1. Ba2NiOsO6 (space group Fm-3m): r2SCAN meta-GGA ρ 7.93 g/cm³, energy relative to the most stable decomposition products -16 meV atom⁻¹, E_coh per atom 5.45 eV atom⁻¹, electronic DOS g(EF) 0.62 per eV per atom
2. Ag4BeF4 (space group I-42m): HSE06 hybrid DFT formation enthalpy -1.60 eV atom⁻¹
3. MgCd2ZnPo4 (space group I-42m): HSE06 hybrid DFT calculated electronic band gap 0.67 eV
4. Ba4CoTi3O11 (space group Cmm2): r2SCAN meta-GGA largest atom-resolved magnetic moment 2.39 μB, magnetic polarization J 0.00 T, energy of the lowest non-ferromagnetic order relative to the ferromagnetic state -8 meV per magnetic atom
5. K3Li2Be6F17 (space group R3), orbitals: Be F K Li: r2SCAN+rVV10 monolayer CBM Li(s) fraction 11 %
6. KMg2Au3 (space group P6/mmm): r2SCAN meta-GGA magnetic moment per atom 0.00 μ_B/atom
7. La2Au2Sn (space group P4/mbm): GGA-PBE calculated electronic band gap 0.00 eV
8. NiRuAsO6 (space group P312): r2SCAN+U magnetic moment per atom 0.00 μ_B/atom
9. Cu7O8 (space group Immm): r2SCAN meta-GGA formation enthalpy -0.66 eV atom⁻¹
10. SrBiO2Cl (space group I41/amd): r2SCAN meta-GGA cell volume per atom 20.0 Å³ per atom
11. Mn5FeSi2 (space group P4/mmm): r2SCAN meta-GGA (remark: the magnetic order is undecided) magnetic moment per atom 1.05 μ_B/atom
12. HgMo3Se3 (space group P63/m): r2SCAN meta-GGA cell volume per atom 25.1 Å³ per atom
13. LuAlO3 (space group Pnma): HSE06 hybrid DFT calculated lowest direct bandgap 7.76 eV
14. Ba2VWO6 (space group Fm-3m): r2SCAN+U largest atom-resolved magnetic moment 2.04 μB, magnetic polarization J 0.00 T, energy of the lowest non-ferromagnetic order relative to the ferromagnetic state -63 meV per magnetic atom
15. CsCdBrCl2 (space group P4/mmm): r2SCAN+rVV10 ρ 4.39 g/cm³, energy relative to the most stable decomposition products 12 meV atom⁻¹, E_coh per atom 2.97 eV atom⁻¹
16. KI (space group Fd-3m): GGA-PBE cell volume per atom 42.9 Å³ per atom [observed: KI (Fm-3m): volume 44.09 Å³/atom (diffraction)]
17. Rb2Au3 (space group Immm): GGA-PBE ρ 8.30 g/cm³, energy relative to the most stable decomposition products -30 meV atom⁻¹, E_coh per atom 2.44 eV atom⁻¹, electronic DOS g(EF) 0.21 per eV per atom
18. Co3Sc2F15 (space group Pmm2): r2SCAN+U formation enthalpy -2.96 eV atom⁻¹
19. SbAsTe2I2 (space group C2/m): HSE06 hybrid DFT calculated electronic band gap 1.05 eV
20. AgNiF3 (space group C2/m): r2SCAN+U magnetic moment per atom 0.00 μ_B/atom
21. Pt2MnAl (space group Fm-3m): r2SCAN meta-GGA ρ 13.37 g/cm³, energy relative to the most stable decomposition products 75 meV atom⁻¹, E_coh per atom 5.41 eV atom⁻¹, electronic DOS g(EF) 0.33 per eV per atom
22. MnF4 (space group I4/mmm): GGA-PBE magnetic moment per atom 0.60 μ_B/atom
23. LiAgF4 (space group C2/m): r2SCAN meta-GGA cell volume per atom 12.2 Å³ per atom
24. Si2O3ClF (space group P3): vdW-DF-cx exfoliation energy normalised by in-plane area 8.1 meV/Å^2
25. RbAgFe2O4 (space group P6322): r2SCAN+U ρ 4.81 g/cm³, energy relative to the most stable decomposition products 192 meV atom⁻¹
26. Sr2Si (space group P4/nmm): GGA-PBE formation enthalpy -0.28 eV atom⁻¹ [observed: Sr2Si (Pnma): formation enthalpy -119.1 kJ/mol (powder, 298 K, Knudsen effusion mass spectrometry and weight loss)]
27. YPt4Be4 (space group P4/nmm): r2SCAN meta-GGA magnetic moment per atom 0.00 μ_B/atom
28. PbCl2-type BaF2: PBE0 calculated lowest direct bandgap 9.88 eV, ρ 5.36 g/cm³, energy relative to the most stable decomposition products 40 meV atom⁻¹ [observed: density 5.409 g/cm³ (orthorhombic); BaF2 (Fm-3m): smallest direct gap 11.0 eV (far-UV reflectance)]
29. CsFeO2 (space group P212121): r2SCAN+rVV10 formation enthalpy -1.84 eV atom⁻¹
30. B2 NiBe: r2SCAN meta-GGA cell volume per atom 8.7 Å³ per atom
31. MgNi6O7 (space group R-3): r2SCAN+U ρ 6.32 g/cm³, energy relative to the most stable decomposition products 0 meV atom⁻¹
32. FeNiSi (space group Pnma): r2SCAN meta-GGA magnetic moment per atom 0.00 μ_B/atom